DFT results

Crystal & Symmetry & System & measured & Functional & Remark & Result \\
\hline
CsH & Pm-3m & +3% equibiaxial strain in (111), other strain components zero & - & PBEsol & - & static k value 17 \\
Ti4GeN2 & Cmcm & +1.5% uniaxial strain parallel to [100] & - & PBEsol & - & volume 12 Å3/atom \\
Au6In5Bi & R32 & - & - & r2SCAN & - & volume 23 Å3/atom \\
TaNbRuCo3 & R3m & +0.8% biaxial strain in the (11-20) plane & - & PBEsol & - & lattice strain Δd/d_0 of the (11-20) planes -0.608 % \\
Hf2Ga2C & R-3m & - & - & PBEsol & - & ρ_calc 9.940 g/cm³; mean NN distance 2.319 Å; a 3.232 Å; lattice constant c 28.17 Å; average Ga-site bond length (10 nearest neighbors) 3.057 Å \\
GeSb4S7 & P-3m1 & - & - & GLLB-SC & - & theoretical min. direct gap 0.885 eV \\
L10 VRh & - & under 3 GPa pressure & VRh (P4/mmm) at ambient pressure: volume 13.58 Å³/atom (diffraction) & HSE06 & - & volume 13 Å3/atom \\
Sc6HfGeN & F-43m & - & - & r2SCAN & doubtful: it includes the strain energy of another functional's geometry & ΔE_f -0.6 eV per atom \\
Mn3GeSn2 & P6/mmm & ferromagnetic configuration & - & r2SCAN & - & net spin moment 1.3 μB per atom \\
Ir4BSi & C2/m & - & - & MACE-MPA-0 (machine-learned potential) & - & lowest optical-branch frequency at the BZ center (negative for an imaginary mode) -261.9 cm⁻¹ \\
Zn2Hf2GeO8 & C2/m & - & - & mBJ & - & effective mass of electrons 0.54 m₀ \\
ordered Ta1.5Nb0.5O5 & P1 & - & - & PBEsol & - & theoretical VBM–CBM gap 2.9 eV \\
Zn2Al & Immm & - & - & RPA@r2SCAN & - & ΔE_f 0.0 eV per atom \\
HfNbMoS6 & R3 & - & - & rVV10 & not the ground state & ρ_calc 5.099 g/cm³; mean NN distance 2.496 Å; a 5.990 Å; lattice constant c 17.60 Å; average Mo-site bond length (6 nearest neighbors) 2.489 Å \\
LuTiTaO6 & P-31c & - & - & HSE06+BSE & doubtful & E_b^exc of the direct-exciton ground state 0.721 eV; lowest optically allowed excitonic transition energy 4.393 eV; BSE refractive index at 589 nm 2.305 \\
KTaO3 & Pm-3m & -2% equibiaxial strain in (110) & KTaO3 (Pm-3m): band gap 3.5 eV (n-type) & DD-PBE0 & - & theoretical VBM–CBM gap 3.6 eV \\